Crystal; Symmetry; System; Method; Remark; Result; lab value
W2CrO9; Cmmm; -; PET-MAD-S 1.6 (machine-learned potential); -; "Voigt–Reuss–Hill shear modulus 111.7 GPa; VRH Young's modulus 274.9 GPa; Poisson's ratio from the Hill-averaged bulk and shear moduli 0.231; longitudinal sound speed in the polycrystalline material 7.620 km/s; polycrystalline shear wave velocity 4.506 km/s; Θ_D (elastic) 614.0 K"; -
Sn2TeS; P4/mmm, no. 123; constrained to the Pb2TeS lattice; SevenNet-l3i5 (machine-learned potential); -; "elastic stiffness constant C44 12.56 GPa; Poisson's ratio from the Hill-averaged bulk and shear moduli 0.226; longitudinal sound speed in the polycrystalline material 3.160 km/s; polycrystalline shear wave velocity 1.879 km/s; Θ_D (elastic) 196.1 K"; -
Ta5VN6; P-6, no. 174; -; PET-MAD-S 1.6 (machine-learned potential); -; formation energy -1.26 eV/atom; -
Ga2NAs; R3m; -; DFT-PBEsol; -; electronic DOS in a window of about ±0.2 eV centered on the Fermi energy 0.135 states/eV per atom; -
chalcopyrite MgSiP2; -; -; SevenNet-0 (machine-learned potential); -; "Voigt–Reuss–Hill shear modulus 25.44 GPa; VRH Young's modulus 68.10 GPa; elastic stiffness constant C11 105.9 GPa; elastic stiffness constant C12 61.55 GPa; elastic stiffness constant C13 57.55 GPa; elastic stiffness constant C33 78.33 GPa"; -
Fe2Co3Ni3; R-3m, no. 166; -; DFT-PBEsol; -; "a-axis length 3.946 angstrom; c 19.10 angstrom; mass per unit volume 8.987 g cm⁻³; mean distance to the closest neighbouring atom 2.371 angstrom"; -
HfO2; P42/nmc; -1.5% uniaxial strain along [100]; DFT-PBE; -; computed minimum direct energy gap 4.681 eV; unstrained HfO2 (monoclinic, P21/c): smallest direct gap = 5.61 eV (powder, 300 K, diffuse reflectance)
3C-SiC; F-43m, no. 216; +1% [001] uniaxial strain; GFN1-xTB (tight binding); -; "total energy per atom referenced to zero strain 0.864 meV atom⁻¹; uniaxial stress σ (positive in tension) 2.464 GPa"; -
Ca6HfO8; Fm-3m, no. 225; -; SevenNet-0 (machine-learned potential); -; atomic volume 14.8 A^3/atom; -
L10 NiFe; -; +2% (001) biaxial strain, out-of-plane dimension fixed; EAM (force field); without LO-TO splitting; maximum zone-center phonon frequency (no LO-TO splitting) 429 cm⁻¹; -
La2GaInO6; R-3, no. 148; -; DFT (LDA); -; electron band mass 0.57 m_e; -
InBN2; P3m1, no. 156; -; DFT-PBEsol; -; "mass per unit volume 6.142 g cm⁻³; mean distance to the closest neighbouring atom 1.702 angstrom; a-axis length 3.040 angstrom; c 5.189 angstrom; ⟨d_NN⟩ (In site, 4-fold coordination) 2.077 angstrom"; -